Calculated properties

Au3In2Sn [C2/m, no. 12]
functional: WC
remark: doubtful: it relaxed to a cell whose proportions differ from the given one's by over 8%
heat of formation: -0.1 eV atom⁻¹

HfCoNiSi2 [I-4m2], +1% uniaxial strain along [110]
functional: PBEsol
volume: 13 Å³ per atom

β-tritin tetranitride [P63/m, no. 176]
functional: PBEsol
lowest optical phonon frequency at Γ (imaginary shown as negative): 32.15 1/cm

C5GeSi4 [I-4, no. 82], -1% uniaxial strain parallel to [110]
functional: PBE
average electron effective mass: 0.31 m₀

ZnCdGa4Se8 [C2]
functional: PBEsol+D3(BJ)
remark: doubtful: it includes the strain energy of another functional's geometry
heat of formation: -0.5 eV atom⁻¹

Cd3MgO6Sn2 [P3m1, no. 156]
functional: revTPSS
density of states N(E) averaged over approximately E_F ± 0.4 eV: 0.145 states/eV per atom

cooperite (platinous sulfide)
functional: PBE0@PBE
calculated energy gap: 2.3 eV
observed: band gap = 1.4 eV (powder, diffuse reflectance)

HfZrO4 [Cmmm]
functional: PBE0@PBE
calculated energy gap: 6.4 eV

HfGe2SiO8 [Pmmm], +0.5% uniaxial strain along [001]
functional: HSE06@PBE
calculated direct band gap: 3.451 eV

trinickel silicide [Pm-3m, no. 221]
functional: SevenNet-0 (machine-learned potential)
remark: without LO-TO splitting
ω_max(Γ): 280 1/cm

AsB2N [P3m1, no. 156], keeping the B2NP lattice
functional: PBEsol
mean nearest-neighbour distance: 1.667 Å
mean distance d_avg of the 4 nearest atoms from the As site: 1.909 Å

aluminium nitride [F-43m, no. 216], -1% uniaxial strain parallel to [001]
functional: PBE
calculated direct band gap: 3.985 eV
observed: AlN (F-43m): smallest direct gap = 5.93 eV (film, spectroscopic ellipsometry)

Cd2HgZnSe4 [P3m1]
functional: r²SCAN+rVV10
average electron effective mass: 0.06 m₀

CoCuNi2 [C2/m, no. 12]
functional: PET-OMat-S (machine-learned potential)
Voigt–Reuss–Hill shear modulus: 81.91 GPa
polycrystalline Young's modulus (Hill): 214.3 GPa
isotropic Poisson ratio (VRH): 0.308
polycrystalline P-wave velocity: 5.715 km/s
polycrystalline transverse sound velocity: 3.011 km/s
Debye temperature from elastic constants: 450.4 K

Hf4Si6Ta5Zr [P3, no. 143], ε_biax = +3.6% in the (0001) plane, all other strains zero
functional: PBE
density of states N(E) averaged over approximately E_F ± 0.4 eV: 0.637 states/eV per atom

B2C2MnRh3 [P-6m2, no. 187], -1.2% uniaxial strain parallel to [0001]
functional: PW91
calculated energy gap: 0.0 eV

PdSe [P63/mmc]
functional: PBEsol
remark: without LO-TO splitting
ω_max(Γ): 191 1/cm

BC8 elemental tin
functional: PBEsol+D3(BJ)
density of states N(E) averaged over approximately E_F ± 0.2 eV: 0.299 states/eV per atom

AsCa4I5 [I4/mmm, no. 139]
functional: vdW-DF-C09
average electron effective mass: 0.41 m₀

SSe4Te3Ti4 [Pm, no. 6]
functional: LDA
density of states N(E) averaged over approximately E_F ± 0.4 eV: 0.668 states/eV per atom

SeTeZn2 [P3m1, no. 156], -0.75% isotropic strain within the (11-20) plane
functional: Stillinger-Weber (force field)
lowest optical phonon frequency at Γ (imaginary shown as negative): 75.94 1/cm

BrCuHLi [P3m1, no. 156]
functional: optB88-vdW
remark: without LO-TO splitting
ω_max(Γ): 908 1/cm

CrInNa2O4 [C2/m, no. 12]
functional: PBE+U
net magnetization: 0.4 μB/atom

vanadium(V) oxide arsenate [P-1, no. 2], +2% isotropic strain within the (001) plane
functional: PBE+D3(BJ)
maximum distance from V to its first-shell neighbors: 1.562 Å
strain perpendicular to the (001) plane: -0.082 %